DFT results

formula	space group	case	functional	remark	result	expt.
Zr3Al3N	Fd-3m	-	DFT-r2SCAN	-	ΔHf -0.94 eV atom⁻¹	-
Hf2Rh5PtB	Cm	-	DFT-r2SCAN	-	fraction of the positive contribution to thermal expansion canceled by modes with negative Grüneisen parameters at room temperature (r2SCAN) 0.00 %; mean linear thermal expansion coefficient at room temperature within the full quasi-harmonic approximation (r2SCAN) 8.7 ×10⁻⁶ K⁻¹; mean linear CTE (300–1000 K) mismatch with 8 × 10⁻⁶/K (r2SCAN) 0.8 ×10⁻⁶ K⁻¹	-
InGa3S4	Cmce	-	r2SCAN+rVV10	-	ΔHf -0.74 eV atom⁻¹	-
Cs3Li2ScF8	P-3m1	-	DFT-HSE06	-	computed Eg (direct) 8.00 eV	-
Ca4LaBiTa2O12	P21	-	DFT-HSE06	-	computed energy gap 4.67 eV	-
HgIn2Se3Br2	C2	-	r2SCAN+rVV10	-	modulus of elasticity in shear 9 GPa; elastic modulus (E) 25 GPa	-
Li2SiS3	Cmc21	-	DFT-r2SCAN	-	V/N 19.6 Å^3/atom	-
ZnSi2CN2	I-4m2	-	DFT-r2SCAN	-	bulk modulus B 222 GPa	-
thoreaulite (SnTa2O6)	-	-	r2SCANh	-	computed Eg (direct) 3.06 eV; computed band gap including spin-orbit coupling 3.00 eV; crystallographic density Dx 8.25 g/cm^3; energy relative to the most stable decomposition products -23 meV/atom	-
aluminum orthoborate	C2/c	(11-1)-oriented surface	DFT-r2SCAN	-	surface energy γ 1.24 J m⁻²	-
ScAlN2	Pna21	-	HSEsol	-	computed energy gap 3.86 eV	-
vanadium pentoxide	Pmmn	-	DFT-HSE06	-	magnetic moment per atom 0.00 μB per atom	-
LaSiSb	Cmcm	(041)-oriented surface	DFT-r2SCAN	-	surface energy γ 0.80 J m⁻²	-
RaCeN2	Cm	wavelength: 850, thickness: 1500, diameter: 20, bias: 2, gap: HSE06, bands: hse06	HSE06, with r2SCAN's spin-orbit correction	-	computed energy gap of the photodiode's absorbing layer 1.07 eV	-
molybdenum trioxide	Pmc21	-	r2SCAN+U	-	modulus of elasticity in shear 42 GPa; elastic modulus (E) 88 GPa	-
LaAgTi2O6	R3	-	r2SCANh	-	computed energy gap 2.89 eV	-
K3Bi2InS6	R-3m	-	r2SCAN+rVV10	-	crystallographic density Dx 4.52 g/cm^3; E_coh per atom 3.41 eV atom⁻¹	-
Ba3Nb4O12	Im-3m	-	DFT-r2SCAN	-	magnetic moment per atom 0.00 μB per atom	-
ScHf3C4	Pm-3m	-	DFT-r2SCAN	-	crystallographic density Dx 10.44 g/cm^3; energy relative to the most stable decomposition products 49 meV/atom; E_coh per atom 7.61 eV atom⁻¹; electronic density of states at the Fermi level N(EF) 0.27 per eV per atom	-
ScSI	Pmmn	-	r2SCAN+rVV10	-	crystallographic density Dx 3.83 g/cm^3; energy relative to the most stable decomposition products -11 meV/atom; E_coh per atom 4.79 eV atom⁻¹	-
antimony pentoxide	C2/c	-	DFT-r2SCAN	-	V/N 11.6 Å^3/atom	volume = 11.37 Å³/atom (diffraction)
Dy6ReO12	R-3	-	DFT-HSE06	4f levels left out	computed Eg (direct) 1.64 eV	-
CsTaMoReTe3	P21/m	-	DFT-r2SCAN	-	V/N 30.6 Å^3/atom	-
ZrMoN2	Pnma	-	DFT-r2SCAN	-	V/N 11.0 Å^3/atom	-